Calculated properties

- zinc-blende gallium phosphide(1 1 0) surface (No. 216), 9.7 Å film: PBE0@PBE ionization potential 6.11 eV [observed: ionisation energy 6.01 eV ((110) face)]
- As3Ga2In(0 1 0) surface (No. 44), 12.5 Å film: r²SCAN ionization potential 5.16 eV
- AsBiGaIn(11-20) surface (No. 156), 6.5 Å film: HSE03 ionization potential 4.92 eV
- 3R-tungsten disulfide, 2D sheet, 3 layers: vdW-DF (remark: doubtful) ionization potential 5.37 eV [observed: WS2 (R3m): ionisation energy 5.74 eV (film, 1 layer)]
- GeO3Ti (No. 148), 2D sheet, 2 layers: HSE ionization potential 5.86 eV
- CCsNS(1 0 0) surface (No. 62), 4.1 Å film: HSE06@PBE ionization potential 6.58 eV
- wurtzite AlAs (P63mc), (11-20) surface, 8.0 Å film: r2SCAN+D3(BJ) ionization potential 5.81 eV [observed: AlAs (F-43m): ionisation energy 6 eV]
- AlAs3GaIn(10-10) surface (No. 186), 7.1 Å film: GGA-PBEsol ionization potential 4.93 eV
- chalcopyrite silver gallium telluride(1 1 0) surface, 6.7 Å film: r2SCAN+D3(BJ) ionization potential 5.48 eV
- strontium hydride, (111)-oriented slab, about 10 Å thick, with Cl for the outermost H: WC ionization potential 6.23 eV
- Ga3PAs2 (Imm2), (010) surface, 17.8 Å film: HSE06@PBE ionization potential 5.35 eV
- RbF, (001) film, about 11 Å thick: DFT-LDA ionization potential 6.06 eV
- cubic titanium disulfide(0 0 1) surface, 12.0 Å film: r²SCAN ionization potential 5.98 eV
- CuLiS2(1 0 0) surface (No. 58), 11.7 Å film: GGA-PBEsol ionization potential 5.86 eV
- CaH2O2 (P-3m1), sheet, 1 layer: optB86b-vdW ionization potential 5.01 eV
- LiNbO3-type magnesium metasilicate(11-20) surface, 7.3 Å film: GGA-PBEsol ionization potential 6.90 eV